DFT results

tetragonal Cs2NaPuCl6 (I4/m) by r2SCAN+rVV10 shifted to the HSE06 gap -> photon energy at which the direct absorption coefficient reaches 1 μm⁻¹ 4.03 eV, computed absorption onset energy minus bandgap 0.31 eV, photon energy at which the direct absorption coefficient reaches 10 μm⁻¹ 6.27 eV, direct absorption coefficient at 589 nm 0.00 per μm, photovoltaic efficiency limit of a 0.5 μm film from direct optical transitions 0.0 %
C6H16Cl4N2O4Pd (P-1) by r2SCAN+rVV10 -> Vzz at the N nucleus 2.03 ×10²¹ V/m², quadrupole asymmetry parameter for nitrogen 0.25, unsigned quadrupole coupling constant (QCC) of N 1.00 MHz, highest ν_NQR(N) 0.814 MHz
trigonal RaSr2Sb2 (P-3m1) by r2SCAN+rVV10 -> effective mass of electrons in the (001) plane 0.61 mₑ, effective electron mass in the c direction 0.70 mₑ
monoclinic CsTlMn2Br6 (C2/c) by r2SCAN+U+rVV10 -> shortest Mn–Br bond length 2.47 Å, shortest Tl–Br bond length 3.23 Å, shortest Cs–Br bond length 3.62 Å
monoclinic BaIr2In8 (C2/m) by DFT (r2SCAN) -> reflectance at 450 nm 53 %, reflectance at 550 nm 56 %, reflectance at 633 nm 57 %, reflectance at 650 nm 57 %
monoclinic C5H6N4O5 (P21/c) by r2SCAN+rVV10 -> average QTAIM atomic volume of C 9.5 Å³, average QTAIM atomic volume of H 3.9 Å³, average QTAIM atomic volume of O 14.8 Å³, average QTAIM atomic volume of N 9.0 Å³
rhombohedral KLaPo2 (R-3m) by r2SCAN shifted to the HSE06 gap + SOC -> computed absorption onset energy minus bandgap 0.79 eV, photon energy at which the direct absorption coefficient reaches 10 μm⁻¹ 2.13 eV, direct absorption coefficient at 589 nm 8.1 per μm, photovoltaic efficiency limit of a 0.5 μm film from direct optical transitions 11.9 %
monoclinic BaPdBr5 (C2/c) by r2SCAN+rVV10 -> 5p-projected electron count per Ba site in the occupied bands 6.0, barium 5p band centre (filled states only, Fermi level at zero) -12.58 eV, 4d-projected electron count per Pd site in the occupied bands 8.7, palladium 4d band centre (filled states only, Fermi level at zero) -3.25 eV, 4p-projected electron count per Br site in the occupied bands 5.4, bromine 4p band centre (filled states only, Fermi level at zero) -2.46 eV
monoclinic Ca4Au5Zn3 (Pm) by DFT (r2SCAN) -> 5d-projected electron count per Au site in the occupied bands 9.8, gold 5d band centre (filled states only, Fermi level at zero) -4.85 eV, 3d-projected electron count per Zn site in the occupied bands 10, zinc 3d band centre (filled states only, Fermi level at zero) -7.52 eV
TiTa2B6 (P6/mmm) by DFT (r2SCAN) -> unsigned quadrupole coupling constant (QCC) of Ta 785 MHz, highest ν_NQR(Ta) 168 MHz, Vzz at the B nucleus -0.09 ×10²¹ V/m², quadrupole asymmetry parameter for boron 0.58, unsigned quadrupole coupling constant (QCC) of B 0.092 MHz, highest ν_NQR(B) 0.049 MHz
3C-SrIrO3 by DFT (r2SCAN) -> shear modulus of elasticity 63.7 GPa, Young modulus 172 GPa, Poisson ratio 0.35, mass density 8.85 g cm⁻³, hydrostatic bulk modulus 189 GPa, elastic anisotropy (universal index) 0.61 [measured: bulk modulus = 187.1 GPa]
tetragonal FeNi4Al5 (P4/mmm) by DFT (r2SCAN) -> average Bader charge of Fe -1.36 e, average Bader charge of Ni -1.90 e, average Bader charge of Al 1.79 e
rhombohedral Fe6CN (R-3) by DFT (r2SCAN) -> electronic density of states at the Fermi level N(EF) 0.68 per eV per atom
AuGe(PO4)2 (C2/m) by hybrid DFT (HSE06) -> computed energy gap 2.1 eV
orthorhombic Pd3Ag3Au2 (Immm) by DFT (r2SCAN) -> 4d-projected electron count per Pd site in the occupied bands 9.5, palladium 4d band centre (filled states only, Fermi level at zero) -1.92 eV, 4d-projected electron count per Ag site in the occupied bands 9.8, silver 4d band centre (filled states only, Fermi level at zero) -4.25 eV, 5d-projected electron count per Au site in the occupied bands 9.8, gold 5d band centre (filled states only, Fermi level at zero) -4.11 eV
C12H30N2O14 (P-1) by r2SCAN+rVV10 -> V/N 8 Å³/atom